First-principles data

compound	space group	functional	lowest direct HSE06+G0W0 bandgap [eV]	difference between the lowest direct and fundamental band gaps (E_dir − Eg) from G₀W₀ on top of HSE06 [eV]	experimental value
monoclinic O₉Ta₃Y	P2₁/m	G0W0@HSE06	5.78	0.14	-
orthorhombic BaIn₂Sb₄	Pnma	G0W0@HSE06	0.70	0.09	band gap = 0.1 eV (approximate)
tetragonal BCa₃N₃	P4/mmm	G0W0@HSE06	1.87	0.01	-
monoclinic AgAlSSe	Cc	G0W0@HSE06	3.21	0.00	-
tetragonal Cd₅S₄Te	I4̄m2	G0W0@HSE06	1.92	0.03	CdS0.8Te0.2 (alloy, wurtzite, P63mc): optical gap = 2.0 eV (film, direct allowed transition, optical transmission)
tetragonal Cd₄S₅Zn	I4̄	G0W0@HSE06	2.79	0.00	-
rhombohedral AlGaSb₂	R3m	G0W0@HSE06	1.30	0.00	-
LaBi2O4Cl	P4/mmm	G0W0@HSE06	3.24	0.39	LaBi2O4Cl (P21/c): band gap = 2.79 eV (powder, optical absorption edge)
orthorhombic CdGeN₂	Pna2₁	G0W0@HSE06	2.72	0.00	-
Rb2NaTaSe4	Fddd	G0W0@HSE06	3.88	0.02	-
orthorhombic Al₅Sb₃Te₃	Pmm2	G0W0@HSE06	2.10	0.07	-
orthorhombic Cu₂I₃Rb	Cmcm	G0W0@HSE06	3.97	0.02	-
Cs2Pb2O3	I213	G0W0@HSE06	3.37	0.00	-
Zn2GeSiN4	P21	G0W0@HSE06	4.74	0.00	-
orthorhombic Cd₄SSe₃	Pmn2₁	G0W0@HSE06	2.22	0.00	-
monoclinic S₆Sb₃Y	P2₁/m	G0W0@HSE06	1.97	0.00	-
Mg2ZnTe3	Cc	G0W0@HSE06	3.63	0.00	-
monoclinic Mg₂S₃Zn	Cc	G0W0@HSE06	5.10	0.00	-
monoclinic CuNaO₂	C2/m	G0W0@HSE06	3.63	0.41	-
tetragonal BeTe₂Zn	P4̄m2	G0W0@HSE06	3.36	0.23	-
BaLaF5	P4/nmm	G0W0@HSE06	10.65	0.00	-
tetragonal MgS₅Zn₄	I4̄	G0W0@HSE06	4.31	0.00	-
orthorhombic Be₂CdSe₃	Fdd2	G0W0@HSE06	3.98	0.00	-
orthorhombic Mg₂SSe₂Zn	Cmc2₁	G0W0@HSE06	4.47	0.00	-